DFT results

formula  space group  system  theory  calculated energy gap [eV]  measured
Cs2TiCl6  Fm-3m  at 4 GPa  hybrid DFT (HSE06)  3.51  Cs2TiCl6 (Fm-3m): optical gap 2.54 eV (film, optical absorption onset)
TaNbO5  #107  at 4 GPa  DFT (PBE)  1.40  -
ordered Ba0.5Sr0.5TiO3  #38  -  DFT (PBE)  2.12  Ba0.5Sr0.5TiO3 (alloy, Pm-3m): band gap 3.46 eV (film, optical absorption edge)
Ta2NbMoCo8  #156  biaxially strained by +2.4% in the (0001) plane  PW91  0.00  -
ordered Ga0.25Al0.75As  #38  +3% [100] uniaxial strain  DFT-LDA  0.73  unstrained Ga0.25Al0.75As (alloy, F-43m): band gap 2.0 eV (300 K, indirect, Schottky barrier photoresponse)
NaYAsBr  R3m  at 4 GPa  PBEsol0  3.03  -
CdZnSeTe  Pmm2  -1.6% biaxial strain in the (100) plane  B3LYP  1.79  -
Mg2Co3Ni3C2  #47  -  DFT (PBEsol)  0.00  -